Calculated properties

CuBeBr3 in P42/mnm by r²SCAN+rVV10 → average volume per atom 24.1 Å^3/atom
BaKI3 in R-3, #148 by r²SCAN+rVV10 → average volume per atom 50.9 Å^3/atom
lithium metatitanate in Cmc2_1, #36 by r2SCAN meta-GGA → average volume per atom 11.0 Å^3/atom; vs expt.: Li2TiO3 (C2/c): volume = 8.86 Å³/atom (diffraction)
chromium dichloride in C2/m, #12 by HSE06+D3 → average volume per atom 21.9 Å^3/atom; vs expt.: CrCl2 (Pnnm): volume = 22.88 Å³/atom (diffraction)